Computed values

[HSE03+SOC] NaBiTi2O6 in R3: calculated smallest direct gap = 3.804 eV; vs lab value: Na0.5Bi0.5TiO3 (alloy, R3c): optical gap = 3.03 eV (ceramic, direct-gap Tauc plot, UV-visible Tauc plot)
[hybrid DFT (HSE06)] LaOBr in P4/nmm, at 0.5 GPa: calculated smallest direct gap = 5.353 eV; vs lab value: LaOBr (P4/nmm) at ambient pressure: band gap = 5.35 eV (powder, diffuse reflectance)
[DFT-LDA] Ga2Ba2O5 in C2/m, monoclinic: calculated smallest direct gap = 2.798 eV
[TPSSh] Pb2HgSnSe4 in R-3m: calculated smallest direct gap = 0.532 eV
[DFT-LDA] K2CdPbO4 in I-42m: calculated smallest direct gap = 0.867 eV
[hybrid DFT (HSE06)] SnNa2GeCl6 in R3, rhombohedral: calculated smallest direct gap = 4.886 eV, hole mass (harmonic mean over directions) = 2.056 m_e, shear modulus (Hill average) = 3.54 GPa, Young's modulus (Hill average) = 8.73 GPa, elastic constant C11 = 11.84 GPa, elastic constant C12 = 5.16 GPa
[TM] AgCaSCl in R-3m, rhombohedral: calculated smallest direct gap = 1.880 eV
[GW (G0W0@r2SCAN)] Sc2Se2Te in Immm, orthorhombic: calculated smallest direct gap = 2.464 eV
[GW (G0W0@HSE06)] Al2CuAgTe4 in I-4, tetragonal, biaxial ε∥ = +1%, (100) plane: calculated smallest direct gap = 2.256 eV
[r2SCAN0] Rb2SiP2 in Ibam, orthorhombic, constrained to the K2SiP2 lattice: calculated smallest direct gap = 3.505 eV
[mBJ] Sn2Be2PAs3 in C2, monoclinic, +3% biaxial (001) strain at constant perpendicular cell length: calculated smallest direct gap = 1.424 eV
[MN15-L] HfS3 in P21/m: calculated smallest direct gap = 1.657 eV; vs lab value: HfS3 (monoclinic ZrSe3-type, P21/m): smallest direct gap = 2.3 eV (nanostructure, UV-vis-NIR absorption)